First-principles data

Within PBEsol, SrNi<sub>2</sub>As<sub>2</sub> in I4/mmm (+3% (100) biaxial strain) is found to have a lattice constant c of 10.44 Å, a mass density of 6.575 g/cm^3, a mean NN distance of 2.524 Å, a minimum distance from Sr to its nearest neighbors of 3.279 Å, a longest Sr bond length in the first coordination shell of 4.234 Å and an ε<sub>zz</sub> (z normal to the (100) plane) of -1.377 %. In the lab, unstrained SrNi2As2 (ThCr2Si2-type collapsed tetragonal, I4/mmm) shows a = 4.148, c = 10.231 Å (single crystal, 300 K, single-crystal XRD).
CrGa<sub>2</sub>S<sub>4</sub> in P-3m1 (+1.5% (0001) biaxial strain) was studied in r2SCAN+rVV10 (remark: doubtful), where its lattice constant c equals 12.04 Å and its ε<sub>zz</sub> (z normal to the (0001) plane) equals -0.910 %.
B11 TiCu (-1.2% (100) biaxial strain) was studied in r²SCAN, where its lattice constant c equals 5.792 Å, its mass density equals 6.627 g/cm^3, its mean NN distance equals 2.575 Å, its minimum distance from Cu to its nearest neighbors equals 2.537 Å, its longest Cu bond length in the first coordination shell equals 2.686 Å and its ε<sub>zz</sub> (z normal to the (100) plane) equals 1.402 %. When unstrained TiCu (amorphous) is measured, the density is 6.25 g/cm³. When unstrained TiCu (P4/nmm) is measured, a = 3.108, c = 5.887 Å (diffraction).
Within r²SCAN, AgAl<sub>3</sub>As<sub>2</sub>Te<sub>2</sub> in P-4m2 (+0.8% (100) biaxial strain) is found to have a lattice constant c of 12.51 Å, a mass density of 4.585 g/cm^3, a mean NN distance of 2.562 Å, a minimum distance from Ag to its nearest neighbors of 2.787 Å, a longest Ag bond length in the first coordination shell of 2.792 Å and an ε<sub>zz</sub> (z normal to the (100) plane) of -0.522 %.
Within r²SCAN, Zr2Ag3 in P4/nmm (-1% biaxial strain in the (100) plane) is found to have a lattice constant c of 15.48 Å, a mass density of 8.735 g/cm^3, a mean NN distance of 2.898 Å, a minimum distance from Ag to its nearest neighbors of 2.857 Å, a longest Ag bond length in the first coordination shell of 3.572 Å and an ε<sub>zz</sub> (z normal to the (100) plane) of 1.625 %.
Within r²SCAN, LaCu<sub>2</sub>Ga<sub>3</sub> in P6/mmm (-0.8% (10-10) biaxial strain) is found to have a lattice constant c of 4.070 Å, a mass density of 7.682 g/cm^3, a mean NN distance of 2.652 Å, a minimum distance from Cu to its nearest neighbors of 2.555 Å, a longest Cu bond length in the first coordination shell of 2.580 Å and an ε<sub>zz</sub> (z normal to the (10-10) plane) of 0.723 %.
scheelite-type scandium orthovanadate in I4<sub>1</sub>/a (-1% (110) biaxial strain) was studied in r²SCAN, where its lattice constant c equals 10.51 Å, its mass density equals 4.284 g/cm^3, its mean NN distance equals 1.803 Å, its minimum distance from V to its nearest neighbors equals 1.717 Å, its longest V bond length in the first coordination shell equals 1.737 Å and its ε<sub>zz</sub> (z normal to the (110) plane) equals 1.234 %. Experiment gives unstrained ScVO4 (I41/amd) a density of 3600 kg/m³.
Within r2SCAN+rVV10, Hg4Si3GeTe4 in P3m1 (remark: doubtful: two programs disagree under rVV10) is found to have a lattice constant c of 5.425 Å.